{"compound": "LT-zirconium molybdate", "system": "+1% uniaxial strain parallel to [001]", "method": "r2SCAN meta-GGA", "remark": "without LO-TO splitting", "highest zone-center phonon [cm⁻¹]": 1014}
{"compound": "BaCoIn₃", "space_group": "Pm-3m", "method": "DFT (PBEsol)", "remark": "without LO-TO splitting", "highest zone-center phonon [cm⁻¹]": 265}
{"compound": "MnRhPtSn", "space_group": "F-43m", "method": "DFT (PBEsol)", "remark": "without LO-TO splitting", "highest zone-center phonon [cm⁻¹]": 194}
{"compound": "InAl4Sb3As2", "space_group": "I-4m2", "method": "DFT (PBEsol)", "remark": "without LO-TO splitting", "highest zone-center phonon [cm⁻¹]": 344}
{"compound": "3R-indium monoselenide", "system": "under biaxial strain of -1% in the (0001) plane", "method": "rev-vdW-DF2", "remark": "without LO-TO splitting", "highest zone-center phonon [cm⁻¹]": 221, "expt.": "unstrained InSe (gamma (layered), R3m): highest zone-centre phonon 227 cm⁻¹ (Raman)"}
{"compound": "Hf2N2Se", "space_group": "P63/mmc", "method": "r2SCAN meta-GGA", "remark": "without LO-TO splitting", "highest zone-center phonon [cm⁻¹]": 645}
{"compound": "Sc₃RhIn₂", "space_group": "P4/mmm", "method": "DFT (PBEsol)", "remark": "without LO-TO splitting", "highest zone-center phonon [cm⁻¹]": 259}
{"compound": "γ-TaNO", "system": "under biaxial strain of -1.2% in the (100) plane", "method": "r2SCAN meta-GGA", "remark": "without LO-TO splitting", "highest zone-center phonon [cm⁻¹]": 971, "expt.": "unstrained TaNO (P21/c): highest zone-centre phonon 835 cm⁻¹ (powder, Raman at ambient conditions)"}
{"compound": "RuRhPt₄Al₆", "space_group": "I4/mmm", "method": "PET-OMat-S (machine-learned potential)", "remark": "without LO-TO splitting", "highest zone-center phonon [cm⁻¹]": 355}
{"compound": "VHfTaO₆", "space_group": "P4₂nm", "method": "PET-OMat-S (machine-learned potential)", "remark": "without LO-TO splitting", "highest zone-center phonon [cm⁻¹]": 803}
{"compound": "InSnSb", "space_group": "F-43m", "system": "with the lattice vectors of InSnBi", "method": "PBEsol+D3(BJ)", "remark": "doubtful; without LO-TO splitting", "highest zone-center phonon [cm⁻¹]": 90}
{"compound": "CsRbK₂ZnP₂", "space_group": "R3m", "method": "PET-OMat-S (machine-learned potential)", "remark": "without LO-TO splitting", "highest zone-center phonon [cm⁻¹]": 398}
{"compound": "Cd₅ZnSSe₅", "space_group": "R3", "system": "under biaxial strain of +1% in the (0001) plane", "method": "PET-OMAD-S (machine-learned potential)", "remark": "without LO-TO splitting", "highest zone-center phonon [cm⁻¹]": 267}
{"compound": "ordered SnS₀.₅Te₁.₅", "space_group": "Cm", "method": "rVV10", "remark": "without LO-TO splitting", "highest zone-center phonon [cm⁻¹]": 293}
{"compound": "BeZn₅SSe₅", "space_group": "Pm", "method": "DFT (PBEsol)", "remark": "without LO-TO splitting", "highest zone-center phonon [cm⁻¹]": 479}
{"compound": "Ba₆InGaO₁₀", "space_group": "I-42m", "system": "under biaxial strain of +1.5% in the (001) plane", "method": "r2SCAN meta-GGA", "remark": "without LO-TO splitting", "highest zone-center phonon [cm⁻¹]": 625}